Formula & Symmetry & System & Functional & Remark & Result & observed \\
\hline
ZnPI & Cmcm & - & r²SCAN+D3(BJ) & - & formation energy from the elements -0.52 eV per atom & - \\
Zn$_{2}$HfSnO$_{6}$ & R3 & - & evGW0@r²SCAN & - & calculated smallest direct gap 4.842 eV & - \\
ordered Sc$_{2}$Si$_{0.5}$Ge$_{0.5}$S & I-4m2 & - & rev-vdW-DF2 & - & formation energy from the elements -1.47 eV per atom & - \\
ZnTlAlSe$_{3}$Te & P1 & - & r2SCAN meta-GGA & without LO-TO splitting & highest phonon wavenumber at q = 0 (without LO–TO splitting) 349 cm^-1 & - \\
IrRu$_{3}$ & Cmmm & - & r²SCAN+SOC & - & DOS within ~0.2 eV of E$_{F}$ 0.902 states/eV per atom; mean Fermi velocity ⟨v$_{F}$⟩ 6.564 10⁵ m/s & - \\
PH$_{4}$Br & P4/nmm & applied [100]–[001] shear of +3% & HSE06+D3 & - & calculated bandgap energy 5.29 eV & - \\
Sr$_{2}$CuAuO$_{4}$ & P4/mmm & - & r2SCAN meta-GGA & - & DOS within ~0.2 eV of E$_{F}$ 0.600 states/eV per atom; degree of spin polarisation around E$_{F}$ -51.18 %; largest single-site spin moment (m$_{max}$) 0.099 μ_B & - \\
CuAl & Pm-3m & +1.6% biaxial strain in the (001) plane & DFT (PBEsol) & - & lowest optical-branch frequency at the BZ center (negative for an imaginary mode) 251.1 cm^-1 & - \\
cubic AlTiSr$_{2}$O$_{6}$ & Fm$\bar{3}$m, No. 225 & - & HSE06 hybrid DFT & - & DOS within ~0.2 eV of E$_{F}$ 0.347 states/eV per atom & - \\
ZrGe$_{2}$CuN & P4/mmm & - & DFT (PBEsol) & - & V/N 15.3 Å³/atom & - \\
TaMoCoPt & Pmmm & - & HSE06 hybrid DFT & - & V/N 14.4 Å³/atom & - \\
VWIrAu & Pmmm & - & r2SCAN meta-GGA & - & volumetric mass density 17.47 g/cm³; avg. NN distance r$_{NN}$ 2.707 angstrom; a 3.778 angstrom; lattice parameter b 3.879 angstrom; unit-cell edge length c 4.046 angstrom; average distance from the Au site to its 12 nearest neighbors 2.759 angstrom & - \\
CdTiSeO6 & P312 & - & r²SCAN+rVV10 & - & V/N 11.4 Å³/atom & - \\
CuAg3Br4Cl4 & C2/m & - & rVV10 & doubtful & net magnetization 0.07 μB/atom & - \\
Sc$_{3}$HfSn$_{2}$N$_{2}$ & P3m1 & - & HSE06 hybrid DFT & - & calculated bandgap energy 0.00 eV & - \\
Zr$_{2}$Co$_{2}$Au & Immm & - & AM05 & doubtful: it includes the strain energy of another functional's geometry & formation energy from the elements -0.39 eV per atom & - \\
A15 Cr$_{3}$Si & - & under biaxial strain of -3% in the (111) plane & r2SCAN meta-GGA & - & a 4.424 angstrom; volumetric mass density 7.073 g/cm³; avg. NN distance r$_{NN}$ 2.269 angstrom; smallest first-neighbour distance of silicon 2.441 angstrom; longest Si bond length in the first coordination shell 2.505 angstrom; strain perpendicular to the (111) plane 2.176 % & unstrained Cr3Si (Pm-3n): a = 4.56 Å, density 6.45 g/cm³ \\
Ta$_{2}$AuAl & P4/mmm & - & DFT (PBEsol) & - & formation energy from the elements -0.18 eV per atom & - \\
ordered Zr$_{2}$Si$_{0.5}$Ge$_{0.5}$ & Imma & - & DFT (PBEsol) & - & V/N 19.3 Å³/atom & - \\
MgCdZn2Se4 & P-42m & - & mBEEF & - & hole effective mass (harmonic mean over directions) 0.403 m₀ & - \\
InAu$_{2}$AsS$_{4}$ & P1 & at 2 gigapascals & HSE06 hybrid DFT & - & calculated smallest direct gap 1.568 eV & - \\
Zr$_{2}$CO & R-3m & at 6 gigapascals & DFT-LDA & - & V/N 11.8 Å³/atom & - \\
ZrIrCoAl & F-43m & - & DFT (PBEsol) & without LO-TO splitting & highest phonon wavenumber at q = 0 (without LO–TO splitting) 287 cm^-1 & - \\
TiNbC$_{2}$ & R3m & - & SevenNet-0 (machine-learned potential) & - & V/N 11.0 Å³/atom & - \\
SbSeBr & P63mc & on the lattice of SbSeCl & rev-vdW-DF2 & - & avg. NN distance r$_{NN}$ 2.857 angstrom; average distance from the Br site to its 3 nearest neighbors 3.013 angstrom & - \\
CdZnSn2As4 & I-4 & at 4.5 GPa & DFT (PBEsol) & without LO-TO splitting & highest phonon wavenumber at q = 0 (without LO–TO splitting) 255 cm^-1 & - \\
TaMoS$_{3}$Te & P3m1 & - & r²SCAN+D3(BJ) & - & lowest optical-branch frequency at the BZ center (negative for an imaginary mode) 25.61 cm^-1 & - \\
In3GaP3As & Amm2 & +3% biaxial strain in the (001) plane & evGW0@r²SCAN & - & calculated smallest direct gap 0.948 eV & - \\
Ca2AgIn & P4/mmm & - & r²SCAN-L & - & V/N 26.8 Å³/atom & - \\
WRu$_{2}$Ni & P4/mmm & uniaxial strain ε = +1% along [001] & MACE-MPA-0 (machine-learned potential) & - & lowest optical-branch frequency at the BZ center (negative for an imaginary mode) 112.5 cm^-1 & - \\
Rh$_{3}$ZnGa$_{2}$ & P4/mmm & - & v2-sregTM & - & DOS within ~0.2 eV of E$_{F}$ 0.219 states/eV per atom & - \\
SrAgZn$_{2}$Al & Imm2 & - & MACE-MPA-0 (machine-learned potential) & - & bulk modulus K 50 GPa & - \\